At the DFT-r2SCAN level, Zn6Te5Se in P31m shows an electron effective mass m* of 0.13 m_e.

According to DFT-PBEsol, NiWO4 in P2/c has a shortest O–neighbor distance in the first coordination shell of 1.823 Å and a longest O bond length in the first coordination shell of 2.097 Å.

At the DFT-PBE level, normal spinel Ga2MgO4 ((001) plane strained biaxially by -1%) shows a calculated direct gap E_g,dir of 3.112 eV.

According to DFT-PBEsol, Al2ClGa2La3 in Cm (uniaxial strain ∥ [010]: +1.6%, transverse dimensions constant) has an average nearest-neighbour interatomic distance of 2.786 Å, a shortest Cl–neighbor distance in the first coordination shell of 2.827 Å and a longest Cl bond length in the first coordination shell of 3.124 Å.

In experiments on unstrained ZrW2 (Fd-3m), the volume is 18.40 Å³/atom (diffraction). At the EAM (force field) level, ZrW2 in Fd-3m (+1.5% biaxial strain in the (001) plane) shows a V/N of 18.8 Å³ per atom.

At the DFT-PBE level, Ni3Pd2PtSi3 in Amm2 ((010) plane strained biaxially by +0.8%) shows a longest Si bond length in the first coordination shell of 2.622 Å and a strain along the (010) plane normal of -0.972 %.

According to DFT-r2SCAN, CuNaSe in P4/nmm (uniaxial strain ∥ [110]: +2.4%) (remark: without LO-TO splitting) has a maximum zone-center phonon frequency (no LO-TO splitting) of 197 cm⁻¹.

According to DFT-r2SCAN, C6Nb2TaV3 in P-6 (strained +2.4% in shear between [11-20] and [1-100]) has a near-Fermi-level density of states (DOS, window half-width ≈ 0.4 eV) of 0.464 states/eV per atom.